Computed values

PET-OMAD-S (machine-learned potential) predicts that Sc$_6$Ga$_2$O (scandium gallium oxide) in Fm$\bar{3}$m has a volume per atom of 18.0 Å³/atom.

rev-vdW-DF2 predicts that SrMgZnGa2 in I-4m2 (+0.75% biaxial strain in the (110) plane) has a volume per atom of 22.2 Å³/atom.

r2SCAN+rVV10 gives 2H-niobium diselenide in P6$_3$/mmc a volume per atom of 22.7 Å³/atom. Experimentally, NbSe2 (P63/mmc) has a volume of 21.44 Å³/atom (diffraction).

r2SCAN+D3(BJ) gives ScTiP$_2$ (scandium titanium phosphide) in R$\bar{3}$m (at 5 GPa) a volume per atom of 16.0 Å³/atom.

Stillinger-Weber (force field) predicts that Cd$_5$STe$_3$Se in P1 has a volume per atom of 30.7 Å³/atom.

DFT-HSE06 gives hexagonal tantalum diboride (-3% [11$\bar{2}$0] uniaxial strain) a volume per atom of 8.9 Å³/atom. Experimentally, unstrained TaB2 (P6/mmm) has a volume of 8.81 Å³/atom (diffraction).

DFT (LDA) predicts that ordered Hf$_{0.5}$Zr$_{0.5}$S$_2$ in C2/m (-3% [010] uniaxial strain) has a volume per atom of 21.1 Å³/atom.

PET-OMat-S (machine-learned potential) gives YTlPbI$_6$ (yttrium thallium lead iodide) in P312 a volume per atom of 48.6 Å³/atom.